Ti2Te2P, sheet | GGA-PBE | calculated electronic band gap: 0.00 eV
rutile tin dioxide | vdW-DF-cx | calculated electronic band gap: 0.72 eV [observed: band gap = 3.6 eV (tetragonal)]
MgSb2 [P21/m], (010) surface, 4.0 Å film | GGA-PBEsol | calculated electronic band gap: 0.00 eV
WSeTe, isolated sheet | PW91 | calculated electronic band gap: 1.33 eV
Sr3P4 [Fdd2] | HSE06@PBE | calculated electronic band gap: 1.54 eV
2H-WTe2 [P63/mmc], sheet, 4 layers | rev-vdW-DF2 | calculated electronic band gap: 0.92 eV [observed: WTe2 (1T', 6-layer polytype): band gap = 0.06 eV (quantum spin Hall monolayer on bilayer graphene/6H-SiC, scanning tunneling spectroscopy)]
AgAl (11-20) surface [R-3m], 10.4-Å-thick slab | PW91 | calculated electronic band gap: 0.00 eV
Mo5Se7Te3 [Cm], isolated sheet, 1 ML | HSE06@PBE | calculated electronic band gap: 1.86 eV
ferroelectric orthorhombic zirconia (1 0 0) surface, 10.5-Å-thick slab | GGA-PBEsol (remark: doubtful: the cells may differ in a second way, such as a distortion that only some of them made, so their differences needn't come from the stated change) | calculated electronic band gap: 3.55 eV [observed: bulk ZrO2 (phase not stated): band gap = 5.6 eV (nominal reported gap)]
L1₀-ordered AuAg (1 1 0) surface, 4.1-Å-thick slab | GGA-PBEsol | calculated electronic band gap: 0.00 eV
PtS (platinum(II) sulfide) [P4_2/mmc] | GLLB-SC | calculated electronic band gap: 1.15 eV [observed: optical gap = 0.8 eV (300 K, direct)]
monoclinic GaTe [C2/m], sheet, 2 layers | HSE06@PBE | calculated electronic band gap: 1.46 eV [observed: GaTe (C2/m): band gap = 1.67 eV (nanostructure, 4 layers, room-temperature photoluminescence peak)]